Q: What does PBEsol give for Co2CuMo (#139)?
A: The elastic constant C13 is 221.7 GPa, the elastic constant C33 is 359.4 GPa, the elastic constant C44 is 147.6 GPa, the Poisson's ratio (Hill average) is 0.316, the longitudinal speed of sound in a polycrystal is 6.405 km/s and the transverse speed of sound in a polycrystal is 3.324 km/s.

Q: What does r2SCAN give for AlAuS2 (#84)?
A: The elastic constant C13 is 8.64 GPa, the elastic constant C33 is 73.42 GPa, the elastic constant C44 is 6.96 GPa, the Poisson's ratio (Hill average) is 0.235, the longitudinal speed of sound in a polycrystal is 2.239 km/s and the transverse speed of sound in a polycrystal is 1.318 km/s.

Q: What does r2SCAN give for Sr2Ag2CoO2Se2 (I4/mmm)?
A: The elastic constant C13 is 45.64 GPa, the elastic constant C33 is 88.43 GPa, the elastic constant C44 is 34.33 GPa, the largest spin moment on one atom is 2.396 μB, the Poisson's ratio (Hill average) is 0.277 and the longitudinal speed of sound in a polycrystal is 4.410 km/s.
Experiment gives it an ordered moment of 3.7 μB (for Co, 5 K, powder neutron diffraction).

Task: estimate the r2SCAN result for ordered Cd0.2Hg0.4Zn0.4Te (#160).
Answer: elastic constant C13 27.77 GPa, elastic constant C33 81.69 GPa, elastic constant C44 14.28 GPa, Poisson's ratio (Hill average) 0.328, longitudinal speed of sound in a polycrystal 3.163 km/s and transverse speed of sound in a polycrystal 1.602 km/s

Q: What does rVV10 give for Bi2OS2 (#129)?
A: The elastic constant C13 is 36.30 GPa, the elastic constant C33 is 78.98 GPa, the elastic constant C44 is 13.01 GPa and the Poisson's ratio (Hill average) is 0.321.

Task: estimate the r2SCAN result for MnCo2Pd9 (P4/mmm) (on the lattice of MnCo2Ni9).
Answer: elastic constant C13 568.3 GPa, elastic constant C33 767.1 GPa, elastic constant C44 283.4 GPa, largest spin moment on one atom 3.702 μB, Poisson's ratio (Hill average) 0.368 and longitudinal speed of sound in a polycrystal 7.825 km/s

Task: estimate the rVV10 result for ordered SrCd0.5Zn0.5OS (#156).
Answer: elastic constant C13 45.32 GPa, elastic constant C33 87.81 GPa, elastic constant C44 28.63 GPa, Poisson's ratio (Hill average) 0.311, longitudinal speed of sound in a polycrystal 4.743 km/s and transverse speed of sound in a polycrystal 2.483 km/s

Q: What does HSE06 give for AlAuSe4Sn (#82)?
A: The elastic constant C13 is 27.93 GPa, the elastic constant C33 is 51.27 GPa, the elastic constant C44 is 22.48 GPa, the Poisson's ratio (Hill average) is 0.280, the longitudinal speed of sound in a polycrystal is 3.103 km/s and the transverse speed of sound in a polycrystal is 1.716 km/s.